DFT results

| Crystal | Space group | Case | Theory | Remark | Result | observed |
|---|---|---|---|---|---|---|
| La2MnNiS6 | Fm-3m | at 5 GPa | PBE | - | net moment 0.34 μB per atom | - |
| LuNbSe4 | P-6m2 | +1% biaxial strain in the (0001) plane, other dimensions held | PBE+D3(BJ) | - | density of states within about 0.2 eV of the Fermi level 1.115 states/eV per atom; energy relative to the unstrained cell 2.225 meV/atom; mean in-plane stress, positive in tension 1.294 GPa | - |
| SiSn | Fm-3m | - | LDA | - | volume 21.2 Å³ per atom | - |
| InS (indium monosulfide) | - | isolated sheet, +0.8% uniaxial strain in its plane, at right angles to a shortest lattice vector | PBEsol | - | mean distance to the nearest neighbour 2.518 Å; height between the outermost atoms 5.145 Å; shortest distance from S to its first shell of neighbours 2.518 Å; longest distance from S to its first shell of neighbours 2.523 Å; transverse strain in the plane -0.231 % | - |
| NbO4Ti | Pc | - | MACE-MPA-0 (machine-learned potential) | - | shear modulus (Hill average) 70.51 GPa; Young's modulus (Hill average) 185.1 GPa; Poisson's ratio (Hill average) 0.312; longitudinal speed of sound in a polycrystal 6.863 km/s; transverse speed of sound in a polycrystal 3.584 km/s; elastic Debye temperature 548.2 K | - |
| YGa2AlN4 | P-42m | - | revTPSS | - | hole mass (harmonic mean over directions) 1.201 m_e | - |
| Al2GaInO6 | P-3m1 | +2.25% uniaxial strain along [0001] | LDA | - | lattice constant a 3.122 Å; lattice constant c 12.00 Å; density 5.486 g/cm³; mean distance to the nearest neighbour 1.912 Å; shortest distance from Ga to its first shell of neighbours 2.050 Å; longest distance from Ga to its first shell of neighbours 2.050 Å | - |
| AlGa3O6 | Cm | -2.4% biaxial strain in the (100) plane | PBE+D3 | - | calculated band gap 2.63 eV | Al0.5Ga1.5O3 (alloy, monoclinic beta, C2/m): band gap = 5.15 eV (film, XPS energy loss onset) |
| PbSe (lead selenide) | Cmcm | - | GW (G0W0@PBE) | - | calculated band gap 1.15 eV | PbSe (phase not stated): band gap = 0.26 eV (direct, at L point) |
| beta-quartz silica | - | +2% uniaxial strain along [0001], other dimensions held | PBE | - | calculated smallest direct gap 5.967 eV | unstrained SiO2 (P42/mnm): optical gap = 8.75 eV (single crystal, 290 K, optical absorption threshold) |
| HfSe3SnTe | Cm | +1% biaxial strain in the (100) plane | LDA | - | calculated band gap 0.00 eV | - |
| CSi11 | P3m1 | - | r2SCAN | - | energy of formation 0.16 eV per atom | - |
| B7InN8 | Cm | - | r2SCAN+D3(BJ) | - | mean distance from the In site to its 3 nearest neighbours 2.125 Å | - |
| HfO8TiV2 | Cmm2 | +1% biaxial strain in the (010) plane | PBEsol | - | net moment 0.17 μB per atom | - |
| C2Si2SnTa | Imm2 | - | PBEsol | - | energy of formation 0.28 eV per atom | - |
| InBNP | P3m1 | -0.8% biaxial strain in the (0001) plane | HSE06 | - | calculated band gap 0.69 eV | - |
| AgAuPdSn | Pm | - | PET-OMat-S (machine-learned potential) | - | shear modulus (Hill average) 19.30 GPa; Young's modulus (Hill average) 54.29 GPa; Poisson's ratio (Hill average) 0.406; longitudinal speed of sound in a polycrystal 3.197 km/s; transverse speed of sound in a polycrystal 1.270 km/s; elastic Debye temperature 162.3 K | - |
| Co4Fe3Ni2Sn3 | P-3m1 | - | r2SCAN | - | volume 13.3 Å³ per atom | - |
| Mn2Sb2Yb | P-3m1 | -3% biaxial strain in the (0001) plane | r2SCAN+rVV10 | 4f levels left out; 4f moments left out | largest spin moment on one atom 4.146 μB; energy relative to the unstrained cell 14.97 meV/atom; mean in-plane stress, positive in tension -3.205 GPa | unstrained Mn2Sb2Yb (P-3m1): ordered moment = 3.6 μB (for Mn, give or take 0.1, by neutron diffraction) |
| TiO2 (titanium dioxide) | P3_221 | -0.8% biaxial strain in the (0001) plane | GFN1-xTB (tight binding) | without LO-TO splitting | top optical phonon 847 cm⁻¹ | unstrained TiO2 (rutile, P42/mnm): highest zone-centre phonon = 826 cm⁻¹ (single crystal, B2g mode) |
| F6Rb2Re | P-3m1 | - | PBE | - | net moment 0.33 μB per atom | - |
| Al2CuRh | P4/mmm | +2% biaxial strain in the (001) plane | PBEsol | - | strain normal to the (001) plane -2.558 % | - |
| GeSb2Se2Te2 | R-3m | - | WC | doubtful: it includes the strain energy of another functional's geometry | energy of formation -0.02 eV per atom | - |
| KCuH2O2 | C2 | at 10 GPa | PBEsol | - | lattice constant a 6.721 Å; lattice constant b 5.238 Å; lattice constant c 3.461 Å; density 3.784 g/cm³; mean distance to the nearest neighbour 1.392 Å; change in volume -27.38 % | - |